DFT results

Q: What does PBE give for In2PSb (P-4m2)?
A: The volume per atom is 31.3 Å³/atom.

Q: What does WC give for ordered CdSe0.5Te0.5 (No. 156)?
A: The volume per atom is 31.3 Å³/atom.

Q: What does r2SCAN give for ordered NiS0.5Se0.5 (No. 187)?
A: The volume per atom is 14.2 Å³/atom.

Task: estimate the PBEsol result for the indium gallium nitride In2GaN3 (No. 156).
Answer: volume per atom 14.1 Å³/atom

Q: What does MEAM (force field) give for bcc chromium?
A: The volume per atom is 12.0 Å³/atom.
As measured, Cr (Im-3m) has a volume of 11.99 Å³/atom (diffraction).

Task: estimate the PET-OMAD-S+D3(BJ) (machine-learned potential) result for 1T-HfSe2 (P-3m1).
Answer: volume per atom 22.5 Å³/atom

Q: What does PBE give for CoIr (R-3m) (1 + 1 superlattice) (remark: not the ground state)?
A: The volume per atom is 12.9 Å³/atom.

Task: estimate the PBEsol result for the cadmium lead mercury selenide CdPbHg2Se4 (No. 156) (superlattice, 1/1 stacking).
Answer: volume per atom 31.0 Å³/atom

Q: What does rev-vdW-DF2 give for MoVS2Se2 (P3m1)?
A: The volume per atom is 18.8 Å³/atom.

Q: What does Stillinger-Weber (force field) give for ordered Zn0.5Cd0.5S0.5Te0.25Se0.25 (No. 42) (superlattice, 1/1 stacking)?
A: The volume per atom is 25.1 Å³/atom.

Q: What does PBEsol give for ordered Hf0.5Ti0.5SiC2 (No. 156) (superlattice, 1/1 stacking)?
A: The volume per atom is 12.3 Å³/atom.

Task: estimate the RPBE result for hexagonal close-packed iridium.
Answer: volume per atom 14.7 Å³/atom
Experiment gives Ir (Fm-3m) a volume of 14.15 Å³/atom (diffraction).

Task: estimate the PBEsol result for Hf2PtGa (Pmmm).
Answer: volume per atom 17.5 Å³/atom

Task: estimate the PBE result for ordered W0.25Mo0.75 (No. 123).
Answer: volume per atom 15.8 Å³/atom

Q: What does LDA give for CuAgGa2O4 (P3m1) (1 + 1 superlattice)?
A: The volume per atom is 12.1 Å³/atom.

Q: What does PBEsol give for ordered In0.25Ga0.75As0.5P0.5 (No. 6)?
A: The volume per atom is 22.6 Å³/atom.

Task: estimate the PBE result for PtRuNi2Si2Ge2 (No. 6) (superlattice, 1/1 stacking).
Answer: volume per atom 14.2 Å³/atom

Task: estimate the PBEsol result for Pd2CoNiGe2Si2 (No. 6) (superlattice, 1/1 stacking).
Answer: volume per atom 13.8 Å³/atom

Task: estimate the PET-OMat-S (machine-learned potential) result for Li2Mg2BiAs (P4mm) (1 + 1 superlattice).
Answer: volume per atom 20.6 Å³/atom

Task: estimate the PET-MAD-S 1.6 (machine-learned potential) result for ordered HgS0.5Se0.5 (No. 115).
Answer: volume per atom 27.9 Å³/atom

Task: estimate the PBE result for silver (Ag) (No. 225).
Answer: volume per atom 17.8 Å³/atom
In experiments on it, the volume is 16.87 Å³/atom (diffraction).

Q: What does PET-MAD-S 1.6 (machine-learned potential) give for ordered In0.25Ga0.25Al0.5N (No. 82) (superlattice, 3/3 stacking)?
A: The volume per atom is 11.8 Å³/atom.

Q: What does PBE give for InAlN2 (I-42d)?
A: The volume per atom is 13.0 Å³/atom.

Task: estimate the LDA result for GeSSe (No. 156).
Answer: volume per atom 20.1 Å³/atom